Calculated properties

Task: estimate the vdW-DF-cx result for wurtzite MgSe (space group P6<sub>3</sub>mc).
Answer: B<sub>0</sub> 45 GPa
In experiments on MgSe (Fm-3m), the bulk modulus is 62.8 GPa (powder, energy-dispersive X-ray diffraction under pressure).

Task: estimate the r2SCAN+rVV10 result for In3GaPSb3 (space group Pmm2) (+3.6% uniaxial strain along [001], other dimensions held).
Answer: strain energy per atom 8.080 meV/atom and axial stress under uniaxial loading (tensile positive) 2.466 GPa

Q: What does PET-OMAD-S (machine-learned potential) give for LaIrP (space group I41md) (-2.25% biaxial strain in the (110) plane)?
A: The strain energy per atom is 9.078 meV/atom and the ⟨σ<sub>∥</sub>⟩ (tension positive) is -3.346 GPa.

Q: What does GGA-PBE give for MgTm<sub>4</sub>Fe (space group F-43m)?
A: The mean atomic volume is 24.9 Å³ per atom.

Q: What does GGA-PBEsol give for SiGe3O8 (space group C2)?
A: The orientationally averaged effective hole mass (harmonic average) is 2.815 m_e.

Task: estimate the PW91 result for BeY<sub>3</sub>PS<sub>4</sub> (space group P-43m) (-3% equibiaxial strain in (001)).
Answer: mean atomic volume 22.0 Å³ per atom

Q: What does GGA-PBEsol give for ZrCuSiAs (space group P4/nmm) (-1% equibiaxial strain in (001))?
A: The mean atomic volume is 15.6 Å³ per atom.

Q: What does GGA-PBEsol give for InGa<sub>3</sub>PAs<sub>3</sub> (space group Pm) (-1.5% strain applied along the [010] axis)?
A: The strain energy per atom is 1.825 meV/atom and the axial stress under uniaxial loading (tensile positive) is -1.599 GPa.

Q: What does LDA give for CoNiGeSi (space group P4mm) (at the lattice parameters of PtNiGeSi)?
A: The net magnetic moment μ is 0.01 μB per atom.

Q: What does AM05 give for Ga<sub>3</sub>AlSbAs<sub>3</sub> (space group Cm)?
A: The m<sub>e</sub>* is 0.04 m_e.

Q: What does GGA-PBE give for AuAg<sub>2</sub>In<sub>3</sub> (space group Amm2) (+1% strain applied along the [100] axis)?
A: The N(E) within ~0.2 eV of E<sub>F</sub> is 0.284 states/eV per atom.

Q: What does r2SCAN+D3(BJ)-ATM give for B<sub>6</sub>N<sub>5</sub>P (space group Cm)?
A: The formation energy per atom is -0.84 eV per atom.